Simulation summary

Calculations on BiSb<sub>3</sub>Te<sub>6</sub> (space group Cm, monoclinic) (+2% biaxial strain in the (001) plane) with PBE+D3(BJ) yield a longest distance from Sb to its first shell of neighbours of 3.310 Å and a strain normal to the (001) plane of -2.587 %. Calculations on Nb<sub>3</sub>TaCN<sub>3</sub> (space group Pmm2, orthorhombic) (-0.5% uniaxial strain along [001]) with DFT-PBEsol yield a volume of 10.8 Å³/atom. Calculations on ordered Mg<sub>0.25</sub>Zn<sub>0.75</sub>O (space group Cm, monoclinic) with HSE06@PBE yield a computed smallest direct gap of 3.128 eV. Measurements on Mg0.25Zn0.75O (alloy, wurtzite, P63mc) find a band gap of 3.8 eV (film, 300 K, optical absorption). With PET-OMAD-S (machine-learned potential), we obtain for ordered Sn<sub>0.375</sub>Ge<sub>0.375</sub>Si<sub>0.25</sub> (space group Pmm2, orthorhombic) a formation energy of 0.09 eV/atom.